Computed values

With optB88-vdW, we obtain for CdMnSe2 (C2/m, No. 12) (+1% biaxial strain in the (010) plane) a net magnetic moment μ of 0.00 Bohr magnetons per atom.

With PET-OMAD-S (machine-learned potential), we obtain for AgAuO (Cmme) (+0.8% uniaxial strain along [100]) a mean atomic volume of 17.1 Å³/atom.

Calculations on Mn3NiSi2O8 (Imma, No. 74) with PBE+U yield a mean atomic volume of 10.8 Å³/atom.

Calculations on NbGe3 (Pm-3n, No. 223) with PBE+SOC yield a calculated E_g of 0.00 eV.

Calculations on alpha-Fe with r²SCAN yield a mean atomic volume of 11.7 Å³/atom. Measurements on Fe (Im-3m) find a volume of 11.78 Å³/atom (diffraction).

Calculations on InBP2 (P-3m1, No. 164) (on the lattice of ScBP2) with r²SCAN yield a nearest-neighbor distance averaged over all atoms of 2.243 Å and a mean distance between the indium site and the 6 closest atoms of 2.622 Å.

Calculations on CaSrO2 (P4/mmm) with LDA yield a mean atomic volume of 16.5 Å³/atom.

With PBE, we obtain for Pt2Te3 (R-3m, No. 166) an electronic density of states near the Fermi level (within about 0.2 eV) of 0.278 states/eV per atom.

With PBEsol, we obtain for BaSnZr2O6 (Pmm2, No. 25) a G_Hill of 65.32 GPa, an E_VRH of 168.8 GPa, a Poisson's ratio (Voigt–Reuss–Hill average) of 0.292, a longitudinal sound speed in the polycrystalline material of 6.046 km/s and a S-wave velocity of the polycrystalline material of 3.275 km/s.

With PBEsol, we obtain for TiPt3Si3Ge (Pm, No. 6) an electronic density of states near the Fermi level (within about 0.2 eV) of 0.552 states/eV per atom.

With PBEsol, we obtain for LiC (Immm, No. 71) a mean atomic volume of 11.4 Å³/atom. Measurements on it find a volume of 11.99 Å³/atom (diffraction).

Calculations on ordered Sn0.5Si0.5O2 (Cmmm, No. 65) with r2SCAN+D3(BJ) yield a mean atomic volume of 9.8 Å³/atom.

Calculations on rutile GeO2 (P42/mnm) (-1.5% biaxial strain in the (001) plane) with HSE06@PBE yield a calculated E_g of 3.11 eV. When unstrained GeO2 (rutile, P42/mnm) is measured, the band gap is 4.6 eV (single crystal, spectroscopic ellipsometry).

Calculations on EuScMn4P4 (P2/m) (+1.6% uniaxial strain along [010]) with PBEsol yield a net magnetic moment μ of 1.41 Bohr magnetons per atom.

Calculations on Zr3S4Se2 (P3m1, No. 156) with rev-vdW-DF2 yield a theoretical density of 4.434 g/cc, a nearest-neighbor distance averaged over all atoms of 2.594 Å, an a-axis length of 3.691 Å, a cell parameter along the c axis of 17.78 Å and a mean distance between the zirconium site and the 6 closest atoms of 2.610 Å.

With PBEsol, we obtain for Ni3Cu3Sn2 (Pmm2, No. 25) (remark: doubtful: it includes the strain energy of another functional's geometry) a ΔH_f of -0.11 eV atom⁻¹.